DFT results

Compound; Space group; System; Theory; Remark; Result; lab value
rock-salt SnSe; Fm-3m; -; DFT-PBE; -; volume 27.8 Å³ per atom; volume = 27.27 Å³/atom (diffraction)
As₂Ga₂InSb; P3m1, trigonal; (112̄0) surface, 8.6 Å thick film; PBE+D3; -; ionization energy 4.84 eV; -
Ag₂AlGaO₄; P3̄m1, trigonal; substitutional Sn on the Ga site (SnGa), 1/4 substitution; PW91; doubtful: it includes the strain energy of another functional's geometry; substitution energy 1.73 eV; -
CsCl-type iron rhodium; -; (110) surface, 4.3 Å thick film; optB88-vdW; doubtful: it includes the strain energy of another functional's geometry; surface energy 2.17 J/m²; -
B2 CoFe; -; (110) surface, 11.9 Å thick film; DFT-PBE; -; "density of states within about 0.2 eV of the Fermi level 0.665 states/eV per atom; spin polarisation near the Fermi level -53.78 %; largest spin moment on one atom 2.836 μB"; -
Sn2PtSSe5; -; In substituting for Sn (next to 1 S and 5 Se) in a sheet, 16.7% In; DFT-PBEsol; doubtful; work function 5.81 eV; -
cadmium chloride (CdCl₂); R3̄m, rhombohedral; nanosheet, 2-layer slab; PBEsol+D3(BJ); -; ionization energy 7.74 eV; -
PdPtTe4; C2/m; -; DFT-PBE; -; "mean distance from Pd to its 6 nearest neighbours 2.740 Å; mean distance from Pt to its 6 nearest neighbours 2.721 Å"; -
europium monoxide (EuO); Fm3̄m, cubic; (110) surface, 3.5 Å thick film; MACE-MPA-0 (machine-learned potential); -; surface energy 0.75 J/m²; -
AlIn₂P₂Sb; P3m1, trigonal; substitutional Te on the P site (TeP) (next to 1 Al and 3 In), 1/8 substitution; DFT-PBE; -; density of states within about 0.4 eV of the Fermi level 0.174 states/eV per atom; -
AsCd₂P₃; C2, monoclinic; -; DFT-r2SCAN; -; "calculated widest gap near the Fermi level 1.058 eV; calculated gap between filled and empty levels 1.058 eV"; -
Br₃ClK₄; Im3̄m, cubic; neutral native K interstitial (Kᵢ), supercell size: 32 atoms, reference: pure elements; PET-OMat-S+D3(BJ) (machine-learned potential); -; formation energy 1.46 eV; -